| Formula | Space group | Case | expt. | Functional | Remark | Result |
|---|---|---|---|---|---|---|
| hcp silver | P63/mmc | +1.5% biaxial strain in the (0001) plane, other dimensions held | - | DFT-PBE | - | electronic density of states near the Fermi level (within about 0.2 eV) 0.296 states/eV per atom; average Fermi velocity 13.16 10⁵ m/s; E(ε) − E(0) 4.892 meV atom⁻¹; average of the two in-plane principal stresses (tension taken as positive) 2.858 GPa |
| rock-salt niobium nitride | - | at 3 GPa | - | DFT-PBEsol | - | electronic density of states near the Fermi level (within about 0.2 eV) 0.473 states/eV per atom; average Fermi velocity 8.523 10⁵ m/s |
| AlCu | P4/nmm | - | - | DFT-PBEsol | - | electronic density of states near the Fermi level (within about 0.2 eV) 0.372 states/eV per atom; average Fermi velocity 8.874 10⁵ m/s |
| Ti3NiSi4 | Pm | +2% biaxial strain in the (001) plane | - | PW91 | - | electronic density of states near the Fermi level (within about 0.2 eV) 0.496 states/eV per atom |
| C15 ThRu2 | - | +2% biaxial strain in the (001) plane, other dimensions held | - | DFT-PBEsol | - | electronic density of states near the Fermi level (within about 0.2 eV) 1.240 states/eV per atom; E(ε) − E(0) 16.58 meV atom⁻¹; average of the two in-plane principal stresses (tension taken as positive) 6.973 GPa |
| hcp Co | P63/mmc | +3.6% biaxial strain in the (0001) plane, other dimensions held | unstrained Co (P63/mmc): ordered moment 1.71 μB (powder, for Co) | DFT-r2SCAN | - | electronic density of states near the Fermi level (within about 0.2 eV) 0.855 states/eV per atom; DOS spin polarization near E_F -70.31 %; maximum local spin moment 1.872 Bohr magnetons; E(ε) − E(0) 40.12 meV atom⁻¹; average of the two in-plane principal stresses (tension taken as positive) 15.30 GPa |
| ReSeTe | - | isolated sheet | - | DFT (LDA) | - | electronic density of states near the Fermi level (within about 0.2 eV) 0.806 states/eV per atom |
| C54 titanium digermanide | - | +3.6% shear strain between [010] and [001] | - | DFT-PBE | - | electronic density of states near the Fermi level (within about 0.2 eV) 0.358 states/eV per atom |
| CuAg2AuSn2 | P-3m1 | - | - | DFT-PBE | - | electronic density of states near the Fermi level (within about 0.2 eV) 0.345 states/eV per atom |
| Sr2MnFeO6 | P4/mmm | - | - | DFT-PBE | - | electronic density of states near the Fermi level (within about 0.2 eV) 0.206 states/eV per atom; DOS spin polarization near E_F 18.55 %; maximum local spin moment 2.830 Bohr magnetons |
| A15 Mo3Ga | Pm-3n | at 1.5 GPa | - | DFT (LDA) | - | electronic density of states near the Fermi level (within about 0.2 eV) 0.436 states/eV per atom |
| Sc2InPAs2 | P-6m2 | on the lattice of Sc2GaPAs2 | - | DFT-PBEsol | - | electronic density of states near the Fermi level (within about 0.2 eV) 0.306 states/eV per atom |
| AlB2P2N | P3m1 | - | - | DFT-r2SCAN | - | electronic density of states near the Fermi level (within about 0.2 eV) 0.194 states/eV per atom |
| TaPtAs2Br2 | Pm | -0.5% uniaxial strain along [010] | - | PBE+D3(BJ) | - | electronic density of states near the Fermi level (within about 0.2 eV) 0.359 states/eV per atom |
| FeNiP2Br2 | Pm | -1.2% biaxial strain in the (001) plane | - | DFT (LDA) | - | electronic density of states near the Fermi level (within about 0.2 eV) 0.539 states/eV per atom |
| TiPb2S4Se2 | P-3m1 | on the lattice of TiSn2S4Se2 | - | r²SCAN+rVV10 | - | electronic density of states near the Fermi level (within about 0.2 eV) 0.396 states/eV per atom |
| IrCo5 | Amm2 | -2% biaxial strain in the (100) plane | - | DFT-PBE | - | electronic density of states near the Fermi level (within about 0.2 eV) 1.094 states/eV per atom; DOS spin polarization near E_F -30.07 %; maximum local spin moment 1.757 Bohr magnetons; E(ε) − E(0) 15.22 meV atom⁻¹; average of the two in-plane principal stresses (tension taken as positive) -10.80 GPa |
| BaSrRu2O6 | Amm2 | -0.5% uniaxial strain along [001] | - | DFT-PBEsol | - | electronic density of states near the Fermi level (within about 0.2 eV) 0.639 states/eV per atom; E(ε) − E(0) 0.175 meV atom⁻¹; uniaxial tensile stress (negative in compression) -0.784 GPa |
| CuTlF4 | R-3m | - | - | DFT-PBEsol | - | electronic density of states near the Fermi level (within about 0.2 eV) 0.617 states/eV per atom; DOS spin polarization near E_F -77.79 %; maximum local spin moment 0.382 Bohr magnetons |
| TiMoC2 | P4/mmm | - | - | DFT-PBEsol | - | electronic density of states near the Fermi level (within about 0.2 eV) 0.402 states/eV per atom; average Fermi velocity 6.368 10⁵ m/s |
| MgCrPBr | Pmm2 | +4.5% shear strain between [010] and [001] | - | DFT-r2SCAN | - | electronic density of states near the Fermi level (within about 0.2 eV) 0.380 states/eV per atom; average Fermi velocity 2.932 10⁵ m/s; DOS spin polarization near E_F 100 %; maximum local spin moment 3.714 Bohr magnetons |
| MoCoZn2 | P4/mmm | +6.75% shear strain between [001] and [110] | - | DFT-r2SCAN | - | electronic density of states near the Fermi level (within about 0.2 eV) 0.400 states/eV per atom; average Fermi velocity 5.361 10⁵ m/s; DOS spin polarization near E_F -7.86 %; maximum local spin moment 1.762 Bohr magnetons |
| Ti2TaN3 | Immm | - | - | DFT-PBEsol | - | electronic density of states near the Fermi level (within about 0.2 eV) 0.408 states/eV per atom |
| SnSi4Ge5 | R3m | -2.25% biaxial strain in the (0001) plane | - | DFT-PBE | - | electronic density of states near the Fermi level (within about 0.2 eV) 0.089 states/eV per atom |
| FeCoSeTe | - | isolated sheet | - | PW91 | doubtful | electronic density of states near the Fermi level (within about 0.2 eV) 0.494 states/eV per atom |
| dihafnium nitride (Hf2N) | P42/mnm | - | - | DFT (LDA) | - | electronic density of states near the Fermi level (within about 0.2 eV) 0.433 states/eV per atom |
| TaPt2Te6 | C2/m | at 1.5 GPa | - | rev-vdW-DF2 | - | electronic density of states near the Fermi level (within about 0.2 eV) 0.512 states/eV per atom |
| Ge2Ti2Te5 | P-3m1 | -0.75% biaxial strain in the (11-20) plane | - | DFT (LDA) | - | electronic density of states near the Fermi level (within about 0.2 eV) 0.735 states/eV per atom |
| simple cubic tin | - | - | - | PW91 | doubtful | electronic density of states near the Fermi level (within about 0.2 eV) 0.584 states/eV per atom |
| Pt4Zn3Si3 | P2/m | - | - | DFT-PBE | - | electronic density of states near the Fermi level (within about 0.2 eV) 0.224 states/eV per atom |
| MoReSe4 | P-6m2 | at 6 GPa | - | PBE+D3(BJ) | - | electronic density of states near the Fermi level (within about 0.2 eV) 0.459 states/eV per atom |
| GeSb2Se2Te2 | R-3m | -3% biaxial strain in the (0001) plane | - | DFT (LDA) | - | electronic density of states near the Fermi level (within about 0.2 eV) 0.236 states/eV per atom; E(ε) − E(0) 9.952 meV atom⁻¹; average of the two in-plane principal stresses (tension taken as positive) -1.786 GPa |